Computed values

beta′-CuZn
functional: DFT-LDA
volume per atom: 11.9 Å³/atom
expt.: volume = 12.77 Å³/atom (diffraction)